Calculated properties

Within WC, Pt (under 5 GPa pressure) is found to have an electronic DOS in a window of about ±0.2 eV centered on the Fermi energy of 1.757 states/eV per atom, a mean carrier speed at the Fermi energy of 4.381 10⁵ m/s, a direction-averaged ωp of 8.916 eV and a directionally averaged resistivity–mean free path product of 3.448 10⁻¹⁶ Ω m². Measurements on Pt (Fm-3m) at ambient pressure find a plasma energy of 5.15 eV (Drude fit by eye to infrared optical constants).
Within r²SCAN, orthorhombic tungsten titanium carbide (WTiC2) [Pmm2, No. 25] is found to have an electronic DOS in a window of about ±0.2 eV centered on the Fermi energy of 0.697 states/eV per atom, a mean carrier speed at the Fermi energy of 2.834 10⁵ m/s, a Voigt–Reuss–Hill shear modulus of 134.5 GPa, a Young's modulus (Voigt–Reuss–Hill average) of 348.4 GPa, a direction-averaged ωp of 4.285 eV and a directionally averaged resistivity–mean free path product of 9.737 10⁻¹⁶ Ω m².
trigonal hafnium zirconium nitride (HfZr2N3) [P-3m1, No. 164] was studied in WC, where its electronic DOS in a window of about ±0.2 eV centered on the Fermi energy equals 0.297 states/eV per atom.
cubic niobium carbide (NbC) [Fm-3m, No. 225] (fixed VC cell) was studied in r²SCAN, where its electronic DOS in a window of about ±0.2 eV centered on the Fermi energy equals 0.275 states/eV per atom and its mean carrier speed at the Fermi energy equals 9.994 10⁵ m/s.